First-principles data

With DFT (PBEsol), we obtain for Rh2Sb in Fm-3m a density of states N(E) averaged over approximately E_F ± 0.2 eV of 0.409 states/eV per atom, a mean Fermi speed of 7.146 10⁵ m/s, a G_H of 56.92 GPa, a Young's modulus (Voigt–Reuss–Hill average) of 154.7 GPa, an elastic constant C11 of 269.1 GPa and an elastic constant C12 of 139.4 GPa.

Calculations on Zn6S5Se in P3m1 with HSE06@PBE yield a computed energy band gap of 2.7 eV.

With WC, we obtain for GaAs (remark: doubtful: it includes the strain energy of another functional's geometry) an energy relative to the NiAs-type phase of -274.5 meV atom⁻¹.

With SevenNet-l3i5 (machine-learned potential), we obtain for beta-Sn3N4 (remark: without LO-TO splitting) a highest-frequency Γ mode without LO–TO splitting of 709 cm^-1.

With DFT (PBEsol), we obtain for ordered Mg0.5Zn0.5O in Cm (pressure: 6 GPa) a unit-cell parameter a of 11.49 angstrom, a b of 3.233 angstrom, a unit-cell parameter c of 5.538 angstrom, a density ρ of 4.457 g cm⁻³, an average distance from each atom to its closest neighbor of 1.939 angstrom and a shortest center-to-vertex distance in the Zn coordination polyhedron of 1.935 angstrom.

In the lab, CaBi2 (Cmcm) shows a = 4.696, b = 17.081, c = 4.611 Å (orthorhombic ZrSi2 type, 300 K, powder XRD, on the paper's own axes). Calculations on CaBi2 in Cmcm with DFT (PBEsol) yield a unit-cell parameter a of 4.723 angstrom, a b of 16.78 angstrom, a unit-cell parameter c of 4.523 angstrom, a density ρ of 8.486 g cm⁻³ and an average distance from each atom to its closest neighbor of 3.255 angstrom.

With DFT (PBEsol), we obtain for PdCoGeSi in Pmn2_1 (remark: doubtful: it includes the strain energy of another functional's geometry) an E_f of -0.5 eV per atom.

Calculations on MgCdSe2 in R3m (on the lattice of MgZnSe2) with DFT-LDA (remark: without LO-TO splitting) yield a highest-frequency Γ mode without LO–TO splitting of 339 cm^-1.

With PET-OMat-S (machine-learned potential), we obtain for GaBP2 in P-4m2 a G_H of 75.70 GPa, a Young's modulus (Voigt–Reuss–Hill average) of 184.8 GPa, an elastic constant C11 of 214.1 GPa, an elastic constant C12 of 39.70 GPa, an elastic constant C13 of 69.39 GPa and an elastic constant C33 of 207.9 GPa.

Calculations on W2Mo2S7Se in Pm with PET-OMAD-S+D3(BJ) (machine-learned potential) yield a minimum optical phonon frequency ω_min at the Γ point (imaginary modes negative) of 34.72 cm^-1.

Calculations on willemite-II Si3N4 (-0.5% (111) biaxial strain) with GFN1-xTB (tight binding) yield a strain energy E_s of 0.711 meV atom⁻¹ and a mean in-plane stress (negative in compression) of -2.203 GPa.

With PET-OMAD-S (machine-learned potential), we obtain for Ga4Sb3Bi in P-4m2 an E_f of -0.1 eV per atom.

With PBEsol+D3(BJ), we obtain for ordered In0.5Al0.5Sb in P-4m2 a minimum optical phonon frequency ω_min at the Γ point (imaginary modes negative) of 42.56 cm^-1.

Calculations on ordered AgInS0.5Se1.5 in C2 (-2.25% axial strain along [100] at fixed cross-section) with PET-MAD-S 1.6 (machine-learned potential) yield a strain energy E_s of 2.740 meV atom⁻¹ and a σ (uniaxial, tension positive) of -1.420 GPa.

With SevenNet-0 (machine-learned potential), we obtain for TiTaNi2Al4 in Pmm2 (remark: doubtful: it relaxed to a cell whose proportions differ from the given one's by over 8%) a minimum optical phonon frequency ω_min at the Γ point (imaginary modes negative) of 60.19 cm^-1.

Calculations on Sr3ZrHfTiO9 in Amm2 with DFT-LDA yield a volume of 13 Å^3/atom.

With DFT-LDA, we obtain for antiperovskite Sr3PbO in Pm-3m a G_H of 39.87 GPa, a Young's modulus (Voigt–Reuss–Hill average) of 95.17 GPa, an elastic constant C11 of 101.2 GPa, an elastic constant C12 of 27.01 GPa, an elastic constant C44 of 41.82 GPa and a Hill-averaged Poisson ratio of 0.194.

Calculations on ordered Sn0.75Si0.25O2 in R-3 with GW (G0W0 from PBE) (remark: doubtful: the k-points may have missed a band edge, or a crossing of bands) yield a computed energy band gap of 2.4 eV.

With DFT (PBEsol), we obtain for Tl2OsBr6 in Fm-3m an E_f of -0.6 eV per atom.

Calculations on CoNi7Al8 in Pmmm (-1% biaxial strain in the (001) plane) with DFT (PBE) yield a unit-cell parameter a of 2.883 angstrom, a b of 5.674 angstrom, a unit-cell parameter c of 11.72 angstrom, a density ρ of 5.940 g cm⁻³, an average distance from each atom to its closest neighbor of 2.493 angstrom and a shortest center-to-vertex distance in the Ni coordination polyhedron of 2.492 angstrom.

With r2SCAN meta-GGA, we obtain for Pb3CdS4 in Pmmm a distance from cadmium to the furthest atom in its first coordination sphere of 2.944 angstrom.

In the lab, WO3 (P21/c) shows a band gap of 2.8 eV (approximate). With DFT (PBE), we obtain for monoclinic WO3 in P2_1/c a computed energy band gap of 1.3 eV.

With DFT (PBEsol), we obtain for Hf2CN in R-3m (+1% (0001) biaxial strain, out-of-plane dimension fixed) a density of states N(E) averaged over approximately E_F ± 0.2 eV of 0.223 states/eV per atom, a mean Fermi speed of 8.994 10⁵ m/s and a mean in-plane stress (negative in compression) of 6.409 GPa.

Calculations on HfPt6Si6 in P6/mmm (pressure: 10 GPa) with PW91 (remark: doubtful) yield a density of states N(E) averaged over approximately E_F ± 0.4 eV of 0.434 states/eV per atom.